Task: estimate the PET-OMAD-S+D3(BJ) (machine-learned potential) result for sulfur(VI) oxide (P2_1/c) (+1% biaxial strain in the (010) plane).
Answer: volume 14 Å³ per atom
Measurements on unstrained SO3 (P21/c) find a volume of 13.78 Å³/atom (diffraction).

Q: What does r2SCAN+rVV10+SOC give for Pb5Rh4Sn3 (P-43m) (+1.2% uniaxial strain along [110])?
A: The volume is 23 Å³ per atom.

Q: What does DFT (PBEsol) give for NiPt3As8 (R-3)?
A: The volume is 17 Å³ per atom.

Task: estimate the BLYP+U result for baddeleyite-type NNbO.
Answer: volume 12 Å³ per atom
When it is measured, the volume is 10.65 Å³/atom (diffraction).

Task: estimate the PET-OMat-S (machine-learned potential) result for Pt3Ti5 (P4/mmm).
Answer: volume 16 Å³ per atom

Task: estimate the DFT (LDA) result for SrCaCl4 (Cmmm).
Answer: volume 29 Å³ per atom

Task: estimate the MS0 result for AgGaHg2S2Se2 (Cm).
Answer: volume 25 Å³ per atom

Task: estimate the MACE-MPA-0 (machine-learned potential) result for AlLuOY2 (P4/mmm) (at 10 GPa).
Answer: volume 19 Å³ per atom

Task: estimate the PET-OMat-S (machine-learned potential) result for ordered Ga0.25Al0.75P0.5As0.5 (Amm2) (at 2 GPa).
Answer: volume 22 Å³ per atom

Task: estimate the DFT (r2SCAN) result for titanium monosulphide (P6_3/mmc).
Answer: volume 15 Å³ per atom
When TiS (P63/mmc) is measured, the volume is 15.18 Å³/atom (diffraction).

Q: What does DFT (PBEsol) give for LaSc2Ga2 (I4/mmm)?
A: The volume is 23 Å³ per atom.

Q: What does DFT (r2SCAN) give for AsFeInN (R3m) (remark: doubtful)?
A: The volume is 17 Å³ per atom.

Q: What does DFT (LDA) give for tin(IV) oxide (P-3m1)?
A: The volume is 13 Å³ per atom.
In experiments on SnO2 (P42/mnm), the volume is 11.91 Å³/atom (diffraction).

Task: estimate the optB88-vdW result for Ni2RuY3 (P4/mmm).
Answer: volume 19 Å³ per atom

Task: estimate the DFT (PBEsol) result for CdIn2La3Mg3Sc3 (Imm2).
Answer: volume 26 Å³ per atom

Q: What does vdW-DF2 give for Hf2S3Se3Ti (P1)?
A: The volume is 25 Å³ per atom.

Q: What does DFT (LDA) give for AlCoSi (P2_1/m) (at 3 GPa)?
A: The volume is 13 Å³ per atom.

Task: estimate the r2SCAN+SOC result for AgAu2Zn (P4mm).
Answer: volume 16 Å³ per atom

Q: What does MS-B86bl give for BaGa4 (I4/mmm)?
A: The volume is 23 Å³ per atom.
In experiments on it, the volume is 22.48 Å³/atom (diffraction).

Q: What does DFT (PBEsol) give for HfAuCoZn (F-43m) (remark: not the ground state)?
A: The volume is 15 Å³ per atom.

Q: What does PET-OMAD-S (machine-learned potential) give for CuGe2NZr (P4/mmm)?
A: The volume is 16 Å³ per atom.

Task: estimate the BEEF-vdW result for InScTe2 (C2/m).
Answer: volume 32 Å³ per atom

Task: estimate the DFT (r2SCAN) result for BaMgPd2Zn2 (P-3m1).
Answer: volume 22 Å³ per atom

Q: What does HSE06+D3(BJ) give for 1T-TiS2 (P-3m1)?
A: The volume is 18 Å³ per atom.
When it is measured, the volume is 18.96 Å³/atom (diffraction).